DFT results

K3TaS2Se2 (Fmm2) by r2SCAN meta-GGA -> D$_{calc}$ 3.464 g/cm³, mean nearest-neighbour (NN) spacing 2.650 angstrom, a-axis lattice constant 10.16 angstrom, lattice parameter b 12.07 angstrom, cell length c 8.130 angstrom, average distance from the K site to its 6 nearest neighbors 3.351 angstrom
monoclinic Se$_2$SnTe$_2$Ti (C2/m, monoclinic) by PET-MAD-S 1.6 (machine-learned potential) (remark: doubtful: it relaxed to a cell whose proportions differ from the given one's by over 8%; without LO-TO splitting) -> maximum zone-center phonon frequency (no LO-TO splitting) 268 1/cm
monoclinic PbSe$_2$Te$_2$Zn$_3$ (Pm, monoclinic) by PET-OMat-S (machine-learned potential) -> lowest Γ-point phonon frequency excluding acoustic modes (imaginary reported as negative) 27.49 1/cm
MgRhPdZn (F-43m) by HSE06 hybrid DFT -> formation enthalpy -0.74 eV atom⁻¹
trigonal Mo$_4$NbW (P3m1, trigonal) by HISS -> computed VBM–CBM gap 0.00 eV
orthorhombic Ni$_5$Ta (Cmmm, orthorhombic), ε$_{biax}$ = -2.25% in the (001) plane by r2SCAN+rVV10 -> near-Fermi-level density of states (DOS, window half-width ≈ 0.2 eV) 0.765 states/eV per atom, strain-induced change in total energy 12.03 meV atom⁻¹, avg. in-plane stress (+ = tension) -7.744 GPa
tetragonal CdMgS$_4$Zn$_2$ (P$\bar{4}$2m, tetragonal) by r2SCAN+D3(BJ) -> formation enthalpy -1.14 eV atom⁻¹
monoclinic LiSTe$_2$ (Cm, monoclinic) by rVV10 -> cell volume per atom 26.6 Å³/atom
BaAg2HfS4 (I222) by r2SCAN meta-GGA -> formation enthalpy -1.35 eV atom⁻¹
Sr5MgO6 (C2/m) by MACE-MPA-0 (machine-learned potential) (remark: without LO-TO splitting) -> maximum zone-center phonon frequency (no LO-TO splitting) 432 1/cm
hexagonal AlPt$_3$ (P$\bar{6}$m2, hexagonal) by WC -> cell volume per atom 14.9 Å³/atom
cubic HfSeTe (F$\bar{4}$3m, cubic) by HSEsol -> computed VBM–CBM gap 0.21 eV
rhombohedral bismuth(III) telluride, uniaxially strained by +1.5% along [11$\bar{2}$0] by r2SCAN+D3(BJ) -> computed minimum direct band gap 0.626 eV [experiment: unstrained Bi2Te3 (R-3m): smallest direct gap = 0.18 eV]
orthorhombic B$_2$NP (Pmn2$_1$, orthorhombic) by HISS -> computed minimum direct band gap 2.045 eV
tetragonal GaLa$_2$Zn (P4/mmm, tetragonal) by WC -> formation enthalpy -0.38 eV atom⁻¹
tetragonal AlGaRu$_2$ (P4/mmm, tetragonal), at the lattice parameters of Co$_2$GaAl by HSE06 hybrid DFT -> near-Fermi-level density of states (DOS, window half-width ≈ 0.2 eV) 0.556 states/eV per atom, mean magnitude of the group velocity on the Fermi surface 6.073 10⁵ m/s
SrNbNO2 (P4mm) by DD-r2SCANH -> computed minimum direct band gap 3.747 eV [experiment: SrNbNO2 (perovskite, I4/mcm): band gap = 1.8 eV (powder, UV-vis diffuse reflectance spectroscopy)]
monoclinic Ag$_2$O$_4$SiZn (Pc, monoclinic), (001) plane strained biaxially by +3%, remaining dimensions unchanged by r2SCAN meta-GGA -> lowest Γ-point phonon frequency excluding acoustic modes (imaginary reported as negative) 38.66 1/cm
tetragonal CaCuNiSi$_2$ (I$\bar{4}$m2, tetragonal) by MACE-MPA-0 (machine-learned potential) -> formation enthalpy -0.51 eV atom⁻¹
MoZn8 (I4/mmm), on the lattice of MoPd8 by PET-OMat-S (machine-learned potential) -> lowest Γ-point phonon frequency excluding acoustic modes (imaginary reported as negative) 65.65 1/cm
SrMgZn2Si2 (P-3m1) by HSE06 hybrid DFT -> lowest Γ-point phonon frequency excluding acoustic modes (imaginary reported as negative) 63.77 1/cm
monoclinic barium metaniobate (BaNb$_2$O$_6$) (C2/m, monoclinic) by HISS+SOC -> aggregate shear-wave velocity V$_S$ 3.049 km/s, Debye characteristic temperature from elastic data 406.4 K
monoclinic Nb$_2$O$_{12}$Sc$_5$ (C2/m, monoclinic) by DFT (PBEsol) -> lowest Γ-point phonon frequency excluding acoustic modes (imaginary reported as negative) 95.17 1/cm
tetragonal manganese copper nitride (Mn$_3$CuN) (P$\bar{4}$m2, tetragonal), at the lattice parameters of Mn$_3$GaN by PBEsol+DMFT -> largest screened d-shell local moment in the paramagnetic phase 2.253 μB, maximum instantaneous local moment of a d shell 2.853 μB
Ir10CoNi (I4/mmm) by HSE06 hybrid DFT -> computed VBM–CBM gap 0.00 eV
orthorhombic Ge$_2$HfO$_8$Ti (Cmmm, orthorhombic) by DFT (PBEsol) -> formation enthalpy -2.49 eV atom⁻¹
rhombohedral Ge$_3$Si$_3$Sn$_2$ (R3m, rhombohedral) by DFT (PBEsol) -> C33 140.0 GPa, C44 37.90 GPa, VRH Poisson's ratio 0.243, theoretical Vickers hardness (H$_v$, empirical model) 6.167 GPa, longitudinal wave velocity of the polycrystalline aggregate 5.125 km/s, aggregate shear-wave velocity V$_S$ 2.987 km/s
V3Pd4 (P6/mmm) by PET-MAD-S 1.6 (machine-learned potential) -> formation enthalpy -0.06 eV atom⁻¹
tetragonal CuGaMg$_2$S$_4$ (I$\bar{4}$, tetragonal) by PET-OMAD-S (machine-learned potential) (remark: without LO-TO splitting) -> maximum zone-center phonon frequency (no LO-TO splitting) 353 1/cm
SrAuBi (P63/mmc) by optB88-vdW -> formation enthalpy -0.79 eV atom⁻¹
tetragonal MgZr$_3$ (I4/mmm, tetragonal), ε$_{biax}$ = +0.75% in the (001) plane by r2SCAN+D3(BJ) -> cell volume per atom 22.2 Å³/atom
Bi4Al3N7 (R3m) by HSE06 hybrid DFT -> computed VBM–CBM gap 0.00 eV